Simulation summary

CoPd (R-3m)
functional: DFT-PBE
density of states within about 0.2 eV of the Fermi energy: 1.049 states/eV per atom
⟨v<sub>F</sub>⟩: 3.708 10⁵ m/s
electron spin polarization in an energy window around E<sub>F</sub>: -73.33 %
highest spin moment of any atom: 1.897 μB
experimental value: Co0.5Pd0.5 (alloy, Fm-3m): ordered moment = 1.97 μB (for Co, magnetic diffuse neutron scattering)